| crystal | space group | system | functional | result | expt. |
|---|---|---|---|---|---|
| lutetium titanium cobalt oxide Lu<sub>2</sub>TiCoO<sub>6</sub> | Fm-3m, cubic | on the lattice of La2TiCoO6 | GGA-PBEsol | density of states within about 0.2 eV of the Fermi energy 0.227 states/eV per atom; spin polarization near E<sub>F</sub> 93.29 %; maximum site-projected spin moment 0.870 μ_B | - |
| α-PbCsI<sub>3</sub> | Pm-3m, cubic | - | AM05 | average electron effective mass 0.17 m0 | - |
| gamma-MgH2 | Pbcn | -1% biaxial strain in the (001) plane | GGA-PBEsol | theoretical minimum direct energy gap 3.582 eV | - |
| ordered Ta<sub>0.5</sub>Nb<sub>0.5</sub>Al<sub>2</sub> | P2, monoclinic | - | SCAN | density of states within about 0.4 eV of the Fermi energy 0.548 states/eV per atom | - |
| Co<sub>2</sub>AgAl<sub>3</sub> intermetallic | Cm, monoclinic | at 3 GPa | SevenNet-0 (machine-learned potential) | V/N 13.3 A^3/atom | - |
| ordered Ca<sub>0.5</sub>Ba<sub>0.5</sub>ZrO<sub>3</sub> | Amm2, orthorhombic | - | SevenNet-l3i5 (machine-learned potential) | lowest optical phonon frequency at Γ (imaginary shown as negative) -41.10 cm-1 | - |
| Nb<sub>4</sub>SiS<sub>4</sub> | - | atomically thin sheet | GGA-PBEsol | mean nearest-neighbour (NN) spacing 2.488 angstrom; thickness t measured between outermost atomic centres 6.607 angstrom; cell parameter a 4.587 angstrom; unit-cell edge length b 9.381 angstrom; mean bond length between the S site and its 4 nearest neighbours 2.560 angstrom | - |
| gray Se | - | at 4 GPa | r²SCAN+D3(BJ) | V/N 23.0 A^3/atom | Se (P3121) at ambient pressure: volume = 26.10 Å³/atom (diffraction) |